Simulation summary

- Mn2Ir5Rh5 (space group Pmma), superlattice with a 2 + 2 repeat: PBEsol density ρ 16.27 g/cm3, avg. NN distance rNN 2.646 Å, lattice constant a 11.31 Å, b lattice parameter 3.784 Å, lattice parameter c 7.561 Å, mean nearest-neighbour (NN) distance of rhodium for a coordination number of 12 2.677 Å
- trititanium aluminide (Ti3Al) (space group P63/mmc): r2SCAN average volume per atom 16.6 Å³/atom [measured: volume = 16.72 Å³/atom (300 K, diffraction)]
- CsKRuI6 (space group R-3m), superlattice with a 2 + 2 repeat: PBEsol+DMFT largest long-lived d-shell local moment in the paramagnetic state 1.761 μ_B, max. instantaneous d moment 2.142 μ_B
- T-yttrium orthotantalate: SevenNet-0 (machine-learned potential) average volume per atom 12.7 Å³/atom [measured: YTaO4 (P2/c): volume = 12.25 Å³/atom (diffraction)]
- Nb5Cr (space group Cmmm): optPBE-vdW DOS within ~0.4 eV of EF 1.256 states/eV per atom
- Pd6CuAuIn2 (space group C2), superlattice with a 1 + 1 repeat: MACE-MPA-0 (machine-learned potential) Debye characteristic temperature from elastic data 246.0 K
- MgSnSb2 (space group I-42d): SevenNet-0 (machine-learned potential) shear modulus (VRH average) 9.44 GPa, E_VRH 26.28 GPa, second-order elastic constant C11 50.10 GPa, second-order elastic constant C12 36.15 GPa, second-order elastic constant C13 35.60 GPa, second-order elastic constant C33 50.42 GPa
- FeCo4ZnGa2 (space group P4/mmm): HSE06 (remark: doubtful: it includes the strain energy of another functional's geometry) ΔEf -0.13 eV atom⁻¹
- MnFe (space group Cmcm): r2SCAN average volume per atom 10.2 Å³/atom
- Ba2CuZn4Ge3 (space group P-4m2): r2SCAN DOS within ~0.4 eV of EF 0.333 states/eV per atom
- CaMnO2 (space group Pmmn), superlattice with a 4 + 4 repeat: PBEsol (remark: not the ground state) magnetization M 1.22 μ_B/atom
- Cr2Mn3Al (space group P4/mmm): optB86b-vdW average volume per atom 11.2 Å³/atom
- YCo2Ge (space group Cmcm): SevenNet-0 (machine-learned potential) shear modulus (VRH average) 43.23 GPa, E_VRH 116.5 GPa, Γ-point frequency of the computational cell's topmost phonon branch 258.9 cm^-1, Poisson's ratio νH in the Hill approximation 0.348, polycrystalline P-wave velocity 5.088 km s⁻¹, shear sound speed (polycrystalline) 2.458 km s⁻¹
- RhPtAg (space group P2/c), superlattice with a 2 + 2 repeat: rMS-RPBEl DOS within ~0.4 eV of EF 1.137 states/eV per atom
- Y10CP (space group R-3m), superlattice with a 2 + 2 repeat: SevenNet-0 (machine-learned potential) ΔEf -0.30 eV atom⁻¹
- NbMoSe4 (space group R3m), superlattice with a 4 + 4 repeat: r2SCAN+D3(BJ) density ρ 6.617 g/cm3, avg. NN distance rNN 2.561 Å, lattice constant a 3.381 Å, lattice parameter c 153.5 Å, mean nearest-neighbour (NN) distance of molybdenum for a coordination number of 6 2.543 Å, mean nearest-neighbour (NN) distance of niobium for a coordination number of 6 2.580 Å
- TaPtSe4 (space group P-3m1), superlattice with a 2 + 2 repeat: r2SCAN+D3(BJ) density ρ 8.618 g/cm3, avg. NN distance rNN 2.552 Å, lattice constant a 3.605 Å, lattice parameter c 23.69 Å, mean nearest-neighbour (NN) distance of platinum for a coordination number of 6 2.490 Å, mean nearest-neighbour (NN) distance of tantalum for a coordination number of 6 2.614 Å
- Cr4In (space group I4/m): AM05 (remark: not the ground state; doubtful) reflectance at 589 nm 66.30 %, refractive index n (λ = 589 nm) 4.707, Im(ñ) at 589 nm 4.827, refractive index n (λ = 193 nm) 1.488, Im(ñ) at 193 nm 2.400
- FeCoSi (space group Pnma): PBEsol average volume per atom 10.9 Å³/atom
- Cu2C2N2SeS (space group Pm), 3 + 3 superlattice: PBEsol direction-averaged hole mass mh (harmonic mean) 0.569 m₀
- rock salt strontia: HSE06 direction-averaged hole mass mh (harmonic mean) 0.848 m₀
- AgGa2S3Br (space group Cm): r2SCAN electron effective mass 0.26 m₀
- Mg2Zn2S2SeTe (space group Pmm2), superlattice with a 1 + 1 repeat: GLLB-SC electron effective mass 0.22 m₀
- In2SeS (space group P4/nmm), superlattice with a 4 + 4 repeat: HSE12s calculated band gap 0.00 eV
- BaSrSe4Te2 (space group P-4), superlattice with a 1 + 1 repeat: MACE-MPA-0 (machine-learned potential) Debye characteristic temperature from elastic data 161.4 K
- SnSiO4 (space group Cmmm): SevenNet-l3i5 (machine-learned potential) average volume per atom 10.1 Å³/atom
- Mn2Pd4SiGe (space group C2/m), superlattice with a 2 + 2 repeat: PBEsol average volume per atom 14.5 Å³/atom
- Ta6FeRu (space group C2/m), superlattice with a 2 + 2 repeat: PET-OMat-S (machine-learned potential) incompressibility 205 GPa
- Ta2Nb2Mn3Fe (space group Pmm2), superlattice with a 2 + 2 repeat: PBEsol average volume per atom 13.8 Å³/atom
- damiaoite (PtIn2): HSE12s Poisson's ratio νH in the Hill approximation 0.359, polycrystalline P-wave velocity 3.746 km s⁻¹, shear sound speed (polycrystalline) 1.755 km s⁻¹, Debye characteristic temperature from elastic data 210.5 K
- Pt2Cu3Au3 (space group P2/m), superlattice with a 1 + 1 repeat: PBEsol average volume per atom 14.4 Å³/atom
- Ti4CdAu (space group Pmmn), superlattice with a 2 + 2 repeat: HSE06 average volume per atom 17.5 Å³/atom